C26H8F2N4S4 (P-1): theory against experiment

Volume
- expt.: 12.41 Å³/atom (298 K, diffraction)
- calculated, r2SCAN+rVV10: 11.65 Å³/atom